DFT results

Task: estimate the r²SCAN+rVV10 result for Sn2(BF4)F3 in Pnma.
Answer: volume 15.2 Å³ per atom
When Sn2(BF4)F3 (P21/c) is measured, the volume is 16.80 Å³/atom (diffraction).

Task: estimate the r²SCAN result for Ca2Cu3AgAl4 in P-4m2.
Answer: resistivity times mean free path along worst axis 19.0 ×10⁻¹⁶ Ω m²

Task: estimate the r²SCAN result for Zr4IrBi2 in I4/mcm.
Answer: colour CIELAB (L*) 75, colour CIELAB (a*) 0.00, colour CIELAB (b*) 7 and colour CIELAB (C*) 7

Q: What does r²SCAN give for Sc3IrO in Cmcm?
A: The unscreened plasma energy of free electrons is 2.38 eV, the least unscreened plasma energy over polarisations is 1.88 eV, the lowest plasmon is 8.66 eV, the plasmonic quality −ε1/ε2 at 633 nm is 0.06, the sunlight absorbed by an opaque piece is 50 % and the daylight through a 10 nm film is 38 %.

Q: What does r²SCAN+rVV10 give for C24H30B2N2O2 in P-1?
A: The shear modulus is 5.7 GPa, the Young's modulus is 14.7 GPa, the Poisson ratio is 0.30, the density is 1.35 g/cm³, the hydrostatic bulk modulus is 12.0 GPa and the universal anisotropy index is 1.6.

Task: estimate the r²SCAN result for VCr3Pd12 in P4/mmm.
Answer: states at the Fermi level per eV per atom of its element (V 3d) 1.71, states at the Fermi level per eV per atom of its element (Cr 3d) 1.32 and states at the Fermi level per eV per atom of its element (Pd 4d) 0.91

Q: What does r²SCAN+rVV10 shifted to the HSE06 gap give for KSr2Cd2Sb3 in Pnma?
A: The calculated onset above band gap is 0.43 eV, the onset of direct absorption at 10 per μm is 1.76 eV, the direct absorption at 589 nm is 12 per μm and the efficiency of an ideal solar cell 0.5 μm thick by direct absorption is 15.6 %.

Q: What does r²SCAN give for ZrVGa in Pnma?
A: The electrons per atom (filled shells, Zr 4d) is 3.0, the band centre from the Fermi level (filled shells, Zr 4d) is -1.71 eV, the electrons per atom (filled shells, V 3d) is 3.8, the band centre from the Fermi level (filled shells, V 3d) is -1.53 eV, the electrons per atom (filled shells, Ga 4s) is 1.2 and the band centre from the Fermi level (filled shells, Ga 4s) is -6.79 eV.

Task: estimate the r²SCAN result for WAlGe in P3212.
Answer: volume 14.9 Å³ per atom

Q: What does r²SCAN+rVV10 give for C12H10Cl2Cu2N2 in P21/c?
A: The electron mass (along b) is 5.7 m_e, the electron mass (at 9° from [10−1]) is 11 m_e and the electron mass (at 27° from the normal to the bc plane) is 13 m_e.

Task: estimate the r²SCAN+rVV10 result for C12H17NO6 in P21.
Answer: volume 8.4 Å³ per atom

Task: estimate the r²SCAN+rVV10 result for K4ZnBi2 in C2221.
Answer: mean Bader basin volume (K) 26.4 Å³, mean Bader basin volume (Zn) 35.3 Å³ and mean Bader basin volume (Bi) 68.6 Å³